{"compound": "Cu₃B₅O₉", "space_group": "P2₁2₁2₁", "method": "HSE06", "calculated direct band gap [eV]": 3.42}
{"compound": "BiIn₂SbS₆", "space_group": "Pmn2₁", "method": "HSE06", "calculated direct band gap [eV]": 2.24, "calculated energy gap including spin-orbit interaction [eV]": 1.93}
{"compound": "Na₂Ti₆O₁₃", "space_group": "C2/m", "measured": "band gap 3.5 eV (powder)", "method": "HSE06", "calculated direct band gap [eV]": 4.70, "crystallographic density D_x [g/cc]": 3.53, "energy relative to the most stable decomposition products [meV atom⁻¹]": -8}
{"compound": "RaBa(O₂)₂", "space_group": "C2/m", "method": "HSE06", "calculated direct band gap [eV]": 3.97}
{"compound": "AcNbO₄", "space_group": "I4₁/a", "method": "HSE06", "calculated direct band gap [eV]": 6.06, "calculated energy gap including spin-orbit interaction [eV]": 6.00}
{"compound": "Cu₂WO₄", "space_group": "P2/c", "measured": "Cu2WO4 (P1): band gap 1.97 eV (powder, diffuse reflectance)", "method": "HSE06", "calculated direct band gap [eV]": 2.76}
{"compound": "rock-salt SrSe", "space_group": "Fm-3m", "measured": "smallest direct gap 4.47 eV (NaCl structure, 2 K, at X), band gap 3.81 eV (single crystal, optical spectra)", "method": "HSE06", "calculated direct band gap [eV]": 3.71, "calculated energy gap including spin-orbit interaction [eV]": 2.92}
{"compound": "Li2TiTeO6", "space_group": "Pnn2", "measured": "band gap 3.67 eV", "method": "HSE06", "calculated direct band gap [eV]": 4.23}
{"compound": "ZnMoN₂", "space_group": "P6₃mc", "method": "HSE06", "calculated direct band gap [eV]": 2.11, "calculated energy gap including spin-orbit interaction [eV]": 0.78}
{"compound": "LiZr₂Sn₃SbO₁₃", "space_group": "P2₁", "method": "HSE06", "calculated direct band gap [eV]": 4.12, "calculated energy gap including spin-orbit interaction [eV]": 4.12, "crystallographic density D_x [g/cc]": 6.18, "energy relative to the most stable decomposition products [meV atom⁻¹]": 72}
{"compound": "YGeTe3", "space_group": "R-3", "method": "HSE06", "calculated direct band gap [eV]": 1.76, "calculated energy gap including spin-orbit interaction [eV]": 1.19}
{"compound": "CaHf₄O₉", "space_group": "I4̄", "method": "HSE06", "calculated direct band gap [eV]": 6.06, "calculated energy gap including spin-orbit interaction [eV]": 5.93}
{"compound": "InSiS₃", "space_group": "R3̄", "method": "HSE06", "calculated direct band gap [eV]": 2.85, "calculated energy gap including spin-orbit interaction [eV]": 2.20}
{"compound": "Ag₄CuAl₂F₁₂", "space_group": "P1̄", "method": "HSE06", "calculated direct band gap [eV]": 3.49, "calculated energy gap including spin-orbit interaction [eV]": 3.40}
{"compound": "Al₂TiO₅", "space_group": "P2/m", "method": "HSE06", "calculated direct band gap [eV]": 4.14}
{"compound": "ScIn(PO₄)₂", "space_group": "I4̄m2", "method": "HSE06", "calculated direct band gap [eV]": 5.95, "calculated energy gap including spin-orbit interaction [eV]": 5.95}
{"compound": "CuAu-ordered CuAlS₂", "measured": "CuAlS2 (I-42d): band gap 3.35 eV", "method": "HSE06", "calculated direct band gap [eV]": 2.82}
{"compound": "RbNa₂As", "space_group": "Pmmn", "method": "HSE06", "calculated direct band gap [eV]": 0.65}
{"compound": "Cu₂BeSiTeSe₃", "space_group": "Pc", "method": "HSE06", "calculated direct band gap [eV]": 2.55, "crystallographic density D_x [g/cc]": 5.19}
{"compound": "Fe4B6O13", "space_group": "I-42m", "method": "r²SCAN+U+rVV10", "calculated direct band gap [eV]": 2.65}
{"compound": "Bi₂Ge₄O₁₁", "space_group": "P4₂/m", "method": "HSE06", "calculated direct band gap [eV]": 4.71}
{"compound": "CaGaSiN3", "space_group": "Cc", "method": "HSE06", "calculated direct band gap [eV]": 4.92}
{"compound": "Mg2Al2GeTe3", "space_group": "P21", "method": "HSE06", "calculated direct band gap [eV]": 1.93, "energy relative to the most stable decomposition products [meV atom⁻¹]": 71}
{"compound": "BaAuH", "space_group": "P4/nmm", "method": "HSE06", "calculated direct band gap [eV]": 1.23, "calculated energy gap including spin-orbit interaction [eV]": 1.09}